DFT (r2SCAN) gives AgLi2F3 [Immm] a theoretical band gap of 2.16 eV.

DFT (PBEsol) gives ScHfB4 [P6/mmm] (1/1 superlattice) a density of states within about 0.4 eV of the Fermi level of 0.216 states/eV per atom, a shear modulus (Hill average) of 229.2 GPa, a Young's modulus (Hill average) of 515.0 GPa, an elastic constant C11 of 572.5 GPa, an elastic constant C12 of 53.95 GPa and an elastic constant C13 of 99.28 GPa.

PET-OMAD-S (machine-learned potential) gives Cd4MgSSe4 [R3m] a formation energy of -0.70 eV/atom.

DFT (PBEsol) gives FeMn2Ti3 [P4/mmm] (biaxial ε∥ = -1.5%, (001) plane) a volume of 12.4 Å³/atom.

DFT (PBEsol) predicts that 15R-ZnS [R3m] has a volume of 19.2 Å³/atom. In experiments on ZnS (R3m), the volume is 19.85 Å³/atom (15-layer polytype, diffraction).

PET-MAD-S 1.6 (machine-learned potential) gives Pb2Au2LiNaTe4 [P2] a formation energy of -0.55 eV/atom.

DFT (r2SCAN) predicts that stannite ZnCu2SiTe4 (uniaxial strain ∥ [110]: +1.5%) has a lattice constant a of 6.023 Å, a lattice constant c of 11.80 Å, a density of 5.671 g/cm³, a mean distance to the nearest neighbour of 2.574 Å, a shortest distance from Zn to its first shell of neighbours of 2.674 Å and a longest distance from Zn to its first shell of neighbours of 2.691 Å. Experiment gives unstrained ZnCu2SiTe4 (stannite, I-42m) a density of 5.77 g/cm³ (300 K, X-ray). Experiment gives unstrained ZnCu2SiTe4 (tetragonal, I-42m) a = 5.98, c = 11.78 Å.

DFT (r2SCAN) gives SrPtZn2Si [I4mm] a theoretical band gap of 0.00 eV.